Sr2V3O9 [Cc] / r²SCANh / band gap calculated with the r2SCANh hybrid functional 2.38 eV / r²SCANh direct–fundamental gap difference 0.02 eV
Ge5SbTe7 [No. 8] / r²SCAN+rVV10, with independent particles / k_film(248 nm) 2.37 / film refractive index at 248 nm 0.91
AsMg2MnO6 [No. 1] / r²SCAN+U / elastic shear modulus 100 GPa / modulus of elasticity 253 GPa
K2NiF4-type Ba2O4Sn / r²SCAN0, of the electrons alone, at long wavelengths / optical anisotropy Δn 0.021 / real part of the refractive index 1.905
GaIn2Na [No. 123] / r²SCAN+rVV10 / net spin moment 0.00 μ_B/atom
LuCu4In [P63mc], (10-13) surface / r2SCAN meta-GGA / surface energy per unit area 1.55 J/m2
AgCu2NbSe4 [No. 111] / a photodiode's simulation (drift-diffusion, with HSE06's gap and AMSET on r²SCAN's bands) / photodetector bandwidth 6.24 GHz / product of 3 dB bandwidth and QE 6.24 GHz / J_sat 280.8 A/cm² / quantum efficiency under 355 nm illumination 100 %
C2NY6 [No. 12] / r²SCAN+rVV10 / ΔEf -0.72 eV per atom
Ta2Mn [I4/mmm] / r2SCAN meta-GGA / mass density 14.92 g cm⁻³ / energy relative to competing phases 18 meV per atom / cohesive energy 6.41 eV per atom / density of states at the Fermi energy 0.35 per eV per atom
spinel MgO4V2 [No. 227] / r2SCAN meta-GGA / maximum local magnetic moment 1.48 Bohr magnetons / saturation magnetization 0.00 T / energy of the lowest non-ferromagnetic order relative to the ferromagnetic state -33 meV per magnetic atom [experiment: ordered moment 0.47 μB (for V, the component along c, at a low temperature, by neutron diffraction, on a single crystal)]
SmMn6Sn4Ge2 [P6/mmm] / r2SCAN meta-GGA (remark: 4f moments left out) / maximum local magnetic moment 3.57 Bohr magnetons / saturation magnetization 0.00 T / absolute spin polarisation at the Fermi level 0.00 % / energy of the lowest non-ferromagnetic order relative to the ferromagnetic state -11 meV per magnetic atom
rock-salt MgS [No. 225] / derived from AMSET without the carriers' screening of phonons (r²SCAN's bands fitted to HSE06's, with spin-orbit coupling), and from the phonons' Boltzmann equation (r²SCAN+rVV10) / peak n-type ZT at 600 K with the lattice thermal conductivity scaled from 300 K 0.0476
HfNb2C3 [P-3m1] / r2SCAN meta-GGA / square root of the Fermi-surface average of v_F² 7.16 10⁵ m/s / plasma frequency along the a axis 5.68 eV / plasma frequency ωp along b 5.68 eV / plasma frequency along the c axis 4.85 eV
ordered Sc0.5In0.5N [No. 115] / PBEsol, with the gap widened to HSE06's / electronic dielectric constant with a scissor shift to the HSE06 band gap 6.0 / static dielectric constant ε0 with a scissor correction to the HSE06 gap 11.6
Co3Nb2V [No. 194], (11-22) slab / r2SCAN meta-GGA / surface energy per unit area 2.79 J/m2
ThB6 [Pm-3m] / anisotropic Eliashberg theory in r²SCAN / r2SCAN superconducting critical temperature from the anisotropic Eliashberg equations 0.1 K [experiment: superconducting temperature 0.74 K (CaB6 type)]